First-principles data

compound, space group, functional, result, experimental value
rubidium lead fluoride, #161, HSE06 hybrid DFT, volume per atom 21.4 Å3/atom, -
Li2AgF4, #15, a test of r2SCAN's magnetic order (no splitting calculated), average altermagnetic splitting ⟨ΔE⟩ from HSE06 0.000 eV, -
double perovskite Ba2MnReO6, -, r2SCAN meta-GGA, maximum on-site magnetic moment 4.11 Bohr magnetons; magnetic polarization J 0.34 T; magnitude of the spin polarization at the Fermi level 100 %; energetic preference for ferromagnetism over the lowest-lying alternative ordering 88 meV per magnetic atom, saturation moment per atom 0.391 μB
Zn(OH)2·2H2O, #5, r2SCAN+rVV10, calculated density 2.55 g/cm3; ΔE vs. competing phases 26 meV/atom; atomization energy per atom 3.61 eV/atom, -
Lu3Ni6Si2, #229, r2SCAN meta-GGA, magnetic moment per atom 0.00 μB/atom, -
MoClF2, #9, r2SCAN+U, maximum on-site magnetic moment 1.75 Bohr magnetons; magnetic polarization J 0.00 T; energetic preference for ferromagnetism over the lowest-lying alternative ordering -19 meV per magnetic atom, -
Li2MnN2, #164, r2SCAN+rVV10, volume per atom 8.2 Å3/atom, -
BaMg3TiN4, #8, r2SCAN meta-GGA, elastic shear modulus 70 GPa; E-modulus 174 GPa, -
Cs3AuSn4, #115, r2SCAN meta-GGA, magnetic moment per atom 0.00 μB/atom, -
Sr2CoFeO6, P42/mnm, r2SCAN+U, magnetic moment per atom 0.70 μB/atom, "SrFe0.5Co0.5O3 (alloy, Pm-3m): saturation moment per atom 0.6 μB"
La2MgMnO6, P21/c, r2SCAN+U, maximum on-site magnetic moment 2.57 Bohr magnetons; magnetic polarization J 0.00 T; energetic preference for ferromagnetism over the lowest-lying alternative ordering -3 meV per magnetic atom, -
CsAcNb2O7, #123, HSE06 hybrid DFT, calculated minimum direct energy gap 3.37 eV; calculated density 6.21 g/cm3; ΔE vs. competing phases -3 meV/atom, -